Calculated properties

With TASK, we obtain for Al2Te4Zn (P-42m) a theoretical VBM–CBM gap of 2.77 eV. With r2SCAN meta-GGA, we obtain for ordered Cs1.5Rb0.5Te (P-4m2) (pressurized to 0.5 GPa) a theoretical VBM–CBM gap of 2.18 eV. With r2SCAN+D4, we obtain for In2NP (Pmn2_1) a theoretical VBM–CBM gap of 0.00 eV. Calculations on Sr2AlBiO6 (I4/m) with r2SCAN+D3(BJ) yield a theoretical VBM–CBM gap of 1.48 eV. Calculations on tetradymite (Bi2Te2S) (R-3m) (+1.12% shear strain between [1-100] and [0001]) with M06-HF yield a theoretical VBM–CBM gap of 5.21 eV. As measured, unstrained Bi2Te2S (R-3m) has a band gap of 0.22 eV (polycrystal, from the Seebeck coefficient against temperature). Calculations on L21 Ni2SnTi with HSE06 hybrid DFT yield a theoretical VBM–CBM gap of 0.00 eV. Measurements on it find a band gap of 0 eV (Heusler, a metal, no gap). Calculations on GeO8SiTi2 (I-4m2) (keeping the Hf2SiGeO8 lattice) with HSE06 hybrid DFT yield a theoretical VBM–CBM gap of 3.78 eV. Calculations on CdF6SrZn (P312) (biaxially strained by +1% in the (0001) plane) with MN15 yield a theoretical VBM–CBM gap of 8.19 eV.